Computed values

With r²SCAN+rVV10, we obtain for the (20-21) surface of Cs6HgO2 (P-31m) a surface formation energy of 0.2 J/m².
Calculations on dimagnesium silicate (Cmc2₁, no. 36) with r²SCAN yield a theoretical density of 3.85 g/cc, a decomposition energy (negative if stable) of 208 meV atom⁻¹ and an energy of cohesion of 5.65 eV atom⁻¹. As measured, Mg2SiO4 (phase not stated) has a density of 3.21 g/cm³ (orthorhombic).
With TASK, we obtain for ZnSc2S4 (Fd-3m) a calculated direct–fundamental bandgap difference (TASK) of 0.00 eV.
With r²SCAN, we obtain for Fe₂CoGe (F4̄3m, no. 216) a site magnetic moment (max.) of 2.84 μB, a saturation magnetic polarisation Js of 1.49 T, a magnitude of the spin polarization at the Fermi level of 40 % and an energy advantage of parallel spin alignment over the best alternative arrangement of 98 meV per magnetic atom. Measurements on it find a saturation moment per atom of 1.35 μB (polycrystal, 5 K, SQUID magnetometry at 5 T).
With r²SCAN, from the Fermi surface, we obtain for Ti₂InC (P6₃/mmc, no. 194) a mean intraband plasma frequency of 3.60 eV.
With r²SCAN+rVV10, we obtain for magnesium metagermanate ilmenite a decomposition energy (negative if stable) of 0 meV atom⁻¹.
With spin-polarised G0W0 from HSE06, we obtain for Al₂VO₅ (Cmcm, no. 63) (start: HSE06) an onset of empty d states above EC in HSE06-based G0W0 of 0.00 eV.
Calculations on Rb2Mg5Ga3 (I4/mmm) with r²SCAN yield a bulk elastic modulus of 20 GPa.
Calculations on Sb4As2Se3 (C2/m) with r²SCAN+rVV10 yield a bulk elastic modulus of 33 GPa.
With r²SCAN, we obtain for Zr₂Be₂Tl (P4/mbm, no. 127) a modulus of rigidity of 90 GPa and a Young modulus of 215 GPa.
With r²SCAN+rVV10, with independent particles, we obtain for Pt₃Te₂ (Cmcm, no. 63) an imaginary refractive index k of the film at 365 nm of 2.79 and an index of refraction of the film at 365 nm of 2.34.
With r²SCAN, we obtain for bismuth nickel oxide (P2₁/c, no. 14) a modulus of rigidity of 69 GPa and a Young modulus of 179 GPa.
Calculations on SrCaCuO₃ (Imm2, no. 44) with r²SCAN+U yield a net magnetic moment μ of 0.0 μ_B/atom.
With HSE, we obtain for ilmenite-type manganese metastannate a calculated energy band gap of 2.4 eV.
With HSE, we obtain for Ho3NTe3 (P21/c) (remark: 4f levels left out) a calculated energy band gap of 1.8 eV.
With r²SCAN, we obtain for Zr₈Sn₄CN₃ (P3̄m1, no. 164) a r2SCAN electron-phonon resistivity at 300 K in the lowest-resistivity direction of 15.42 μΩ-cm.
With perturbation theory (r²SCAN), we obtain for Ba₄TiO₆ (R3̄c, no. 167) an AMSET input high-frequency relative permittivity of 4.3.
With HSE, we obtain for Zr₃Al₂N (P4₁32, no. 213) a calculated energy band gap of 0.0 eV.
With r²SCAN+rVV10, we obtain for a (110) slab of MgZn₃Se₄ (P4̄3m, no. 215) a surface formation energy of 0.6 J/m².
With r²SCAN, we obtain for ScOsGe (P-62m) an atomic volume of 16 Å^3/atom.
With r²SCAN+rVV10, we obtain for a (101) slab of Tb₅SnTe₅ (C2/m, no. 12) a work function of 3.7 eV.
With r²SCAN, we obtain for a (111) slab of sodium bisulfide (P2₁/m, no. 11) a surface formation energy of 0.2 J/m².
Calculations on Ti₂NbSn (Fm3̄m, no. 225) with r²SCAN yield an imaginary part of the interband dielectric function averaged over 800–2500 nm of 34.3, a volume-normalized absorption cross-section of a small spherical particle in water, averaged over λ = 700–1350 nm of 4.4 μm² per μm³ and a volume-normalized absorption cross-section of a small spherical particle in water, averaged over λ = 400–700 nm of 12.5 μm² per μm³.
Calculations on scandium metaphosphate (Cc, no. 9) with r²SCAN yield an atomic volume of 13 Å^3/atom. Measurements on ScP3O9 (I-43d) find a volume of 14.33 Å³/atom (diffraction).